| crystal | space group | system | theory | remark | result | experimental value |
|---|---|---|---|---|---|---|
| VPd3 | Pm-3m | +2.25% uniaxial strain along [111] | HSE06 hybrid DFT | not the ground state; doubtful | V/N 15.1 Å^3/atom | unstrained VPd3 (I4/mmm): volume 14.34 Å³/atom (diffraction) |
| Ba1 N2 O2 Sr4 | C2/m, #12 | - | DFT (PBEsol) | doubtful | reciprocal of the direction-averaged inverse hole effective mass 1.845 m₀ | - |
| ordered ZnSn0.5Si0.5As2 | I-42m, #121 | +1.6% biaxial strain in (001), no Poisson relaxation | DFT (PBEsol) | - | lowest zone-center optical phonon frequency (negative if imaginary) 66.77 cm-1 | - |
| ScCoSi | P4/nmm | - | DFT (PBEsol) | - | density of states N(E) averaged over approximately EF ± 0.2 eV 0.664 states/eV per atom; Voigt–Reuss–Hill shear modulus 74.91 GPa; modulus of elasticity (Hill average) 188.6 GPa; single-crystal elastic constant C11 226.6 GPa; single-crystal elastic constant C12 89.54 GPa; single-crystal elastic constant C13 90.46 GPa | - |
| Br1 F3 I4 | Imm2, #44 | - | PBEsol+D3 | - | E_f -1.10 eV/atom | - |
| ordered Ge0.25Si0.75C | P-4m2, #115 | uniaxial strain ε = +1.5% along [001] | DFT (PBEsol) | - | strain-induced change in total energy 2.274 meV per atom; uniaxial stress (tension positive) 4.596 GPa | - |
| ordered W0.5Mo0.5S1.5Se0.5 | P3m1, #156 | external pressure of 4 GPa | DD-r2SCANH | - | calculated VBM–CBM gap 1.04 eV | - |
| Cu1 Mg1 Pd2 | Fm-3m, #225 | - | HISS+SOC | - | incompressibility 123 GPa | - |
| Se (selenium) | C2/m, #12 | external pressure of 3 GPa | rVV10 | - | lattice constant a 6.953 Å; b-axis lattice constant 3.776 Å; unit cell dimension c 4.450 Å; density 5.175 g/cm3; average nearest-neighbor distance ⟨dNN⟩ 2.399 Å; minimum first-shell distance around Se 2.399 Å | Se (hexagonal, P3121) at ambient pressure: density 4.819 g/cm³ (293 K) |
| Zn2SeTe | Pmn21 | - | r2SCAN meta-GGA | - | E_f -0.69 eV/atom | - |
| Mg5 Sr1 Te6 | C2/m, #12 | - | DFT (PBEsol) | - | isotropic aggregate VS 2.365 km s⁻¹; Debye characteristic temperature from elastic data 259.1 K | - |
| As2 Ca1 Li4 | R-3m, #166 | - | DFT (PBEsol) | - | electron band mass 0.38 m₀ | - |
| Na3VO4 (sodium orthovanadate) | P-43m, #215 | - | PET-OMat-S (machine-learned potential) | - | incompressibility 48 GPa | - |
| Li2 O4 Rh1 Y1 | P2/m, #10 | - | DFT (PBEsol) | - | Voigt–Reuss–Hill shear modulus 51.61 GPa; modulus of elasticity (Hill average) 133.8 GPa; Poisson's ratio (Voigt–Reuss–Hill average) 0.296; longitudinal sound speed in the polycrystalline material 5.745 km s⁻¹; isotropic aggregate VS 3.091 km s⁻¹ | - |
| La2 Pt1 Te1 | R-3m, #166 | - | DFT (PBEsol) | - | E_f -1.30 eV/atom | - |
| Pd2 Ti3 W1 | Cmmm, #65 | external pressure of 4.5 GPa | SG4 | - | density of states N(E) averaged over approximately EF ± 0.2 eV 0.923 states/eV per atom | - |
| half-Heusler MgPtSb | - | (110) plane strained biaxially by -0.5% | DFT (PBEsol) | - | density of states N(E) averaged over approximately EF ± 0.2 eV 0.410 states/eV per atom; mean Fermi speed 8.033 10⁵ m/s; strain-induced change in total energy 0.484 meV per atom; average in-plane stress (σxx + σyy)/2 (tensile > 0) -0.787 GPa | - |
| As1 Au1 Si1 | R3m, #160 | - | optB88-vdW | - | V/N 23.4 Å^3/atom | - |
| ordered SrMgSi0.5Ge0.5 | P4mm, #99 | uniaxial strain ε = -0.75% along [110] | SCAN | - | V/N 25.7 Å^3/atom | - |
| Hg1 S2 Sn1 | P63mc, #186 | - | r2SCAN+rVV10 | without LO-TO splitting | highest optical phonon frequency at Γ 319 cm-1 | - |
| Li1 Sc1 Se4 Zn2 | I-42m, #121 | - | HISS | without LO-TO splitting | highest optical phonon frequency at Γ 354 cm-1 | - |
| MgMnSe2 | Cm | - | rev-vdW-DF2 | not the ground state | net magnetization 1.25 μB per atom | - |
| Ag1 Rh2 Sc1 | P4/mmm, #123 | - | BEEF-vdW | - | lowest zone-center optical phonon frequency (negative if imaginary) 98.08 cm-1 | - |
| Pb1 Se4 Sr3 | Pmmm, #47 | - | GAM | doubtful: it includes the strain energy of another functional's geometry | E_f -1.37 eV/atom | - |
| monoclinic zinc tungstate | - | - | HSE06+BSE | - | binding energy of the first direct exciton 0.421 eV; first bright exciton energy EX 4.140 eV; n(589 nm) with excitonic effects 2.330 | refractive index 2.2 |
| C6 Hf1 Si5 | R3, #146 | - | DFT (PBEsol) | - | incompressibility 201 GPa | - |
| CdCN2 (cadmium cyanamide) | R-3m, #166 | - | r2SCAN meta-GGA | doubtful: two programs disagree under PBEsol | average κL at 300 K 8.205 W m⁻¹ K⁻¹; κL along the c axis at 300 K 11.53 W m⁻¹ K⁻¹; κl,avg (300 K, no isotope scattering) 8.281 W m⁻¹ K⁻¹ | - |
| Ca1 Mg1 S2 | R-3m, #166 | - | r2SCAN meta-GGA | - | E_f -2.06 eV/atom | - |
| ordered RuGa0.5Al0.5 | P4/mmm, #123 | - | PET-OMAD-S (machine-learned potential) | - | single-crystal elastic constant C44 117.9 GPa; Poisson's ratio (Voigt–Reuss–Hill average) 0.301; longitudinal sound speed in the polycrystalline material 5.966 km s⁻¹; isotropic aggregate VS 3.184 km s⁻¹; Debye characteristic temperature from elastic data 447.5 K | - |
| Al1 C2 Nb1 Ti2 | P63mc, #186 | - | HSE06 hybrid DFT | - | E_f -0.88 eV/atom | - |
| ordered MgS0.25Se0.5Te0.25 | P-4m2, #115 | - | PET-OMAD-S (machine-learned potential) | - | incompressibility 44 GPa | - |
| Br5 Fr1 K4 | Immm, #71 | - | r2SCAN+D3(BJ) | without LO-TO splitting | highest optical phonon frequency at Γ 145 cm-1 | - |